{"compound": "Pb4As", "space_group": "I4/mmm, no. 139", "system": "strained +1.5% in shear between [100] and [001]", "method": "DFT-PBE", "mean distance to the nearest neighbour [Å]": 3.249, "shortest distance from Pb to its first shell of neighbours [Å]": 3.130, "longest distance from Pb to its first shell of neighbours [Å]": 3.724}
{"compound": "Bi4S3Te3", "space_group": "C2/m, no. 12", "method": "r²SCAN+D4", "calculated band gap [eV]": 0.15, "experiment": "Bi2Te1.5S1.5 (alloy, R-3m): band gap 0.2 eV (ARPES at 10-80 K)"}
{"compound": "Si", "system": "sheet", "method": "PBE+D3(BJ)", "mean in-plane Young's modulus of the sheet [N/m]": 70.61}
{"compound": "Ge2SSe", "space_group": "P21/m, no. 11", "system": "[010] axis strained by +1.5%, remaining dimensions unchanged", "method": "DFT (LDA)", "hole mass (harmonic mean over directions) [m_e]": 0.377, "energy relative to the unstrained cell [meV/atom]": 1.288, "uniaxial stress, positive in tension [GPa]": 1.650}
{"compound": "ZnCdF4", "system": "isolated sheet, +1.2% uniaxial strain along the shortest lattice vector", "method": "PET-OMat-S (machine-learned potential)", "energy relative to the unstrained cell [meV/atom]": 0.486, "uniaxial stress, positive in tension [N/m]": 0.403}
{"compound": "Ti2ZrBa3O9", "space_group": "P4/mmm, no. 123", "system": "strained +4.5% in shear between [110] and [001]", "method": "DFT-r2SCAN", "mean distance to the nearest neighbour [Å]": 2.160, "shortest distance from Zr to its first shell of neighbours [Å]": 2.042, "longest distance from Zr to its first shell of neighbours [Å]": 2.154}
{"compound": "TeSe3", "space_group": "P4/mmm, no. 123", "system": "ε_[001] = +1.6%, uniaxial", "method": "DFT-r2SCAN", "lattice constant a [Å]": 5.757, "lattice constant c [Å]": 3.018, "density [g/cm³]": 6.050, "mean distance to the nearest neighbour [Å]": 2.879, "shortest distance from Se to its first shell of neighbours [Å]": 2.879, "longest distance from Se to its first shell of neighbours [Å]": 3.018}
{"compound": "Al3ScO6", "space_group": "R3, no. 146", "method": "vdW-DF", "mean electron effective mass [m_e]": 2.84}
{"compound": "manganese(II) oxide", "space_group": "R-3m, no. 166", "method": "DFT-PBEsol", "highest zone-centre vibration of the computed cell [cm⁻¹]": 433.1, "largest spin moment on one atom [μB]": 4.263, "experiment": "ordered moment 4.7 μB (NaCl type, rhombohedrally distorted, for Mn)"}
{"compound": "ZrSi7C8", "space_group": "P3m1", "method": "DFT-PBE", "lowest optical phonon at the zone centre (negative if imaginary) [cm⁻¹]": -37.85}
{"compound": "rock-salt ScN", "space_group": "Fm-3m", "method": "MS2", "volume [Å³/atom]": 11.4, "experiment": "volume 11.46 Å³/atom (diffraction)"}
{"compound": "HgCdSe2", "space_group": "P-4m2, no. 115", "method": "DFT-PBE", "lowest optical phonon at the zone centre (negative if imaginary) [cm⁻¹]": 27.73}